{"formula": "Ga4In2Te3S3", "sg": "Cm", "case": "+4.5% shear deformation between [010] and [001]", "xc": "MACE-MPA-0+D3(BJ) (machine-learned potential)", "ΔE vs. the undeformed cell [meV/atom]": 1.145, "stress in shear [GPa]": 0.306}
{"formula": "perovskite MgGeO3", "sg": "Pnma", "xc": "HSE06@PBE", "calculated lowest direct band-gap energy E_dir [eV]": 4.959, "experiment": "MgGeO3 (Pbca): optical gap 5.68 eV (polycrystal, 295 K, diffuse reflectance)"}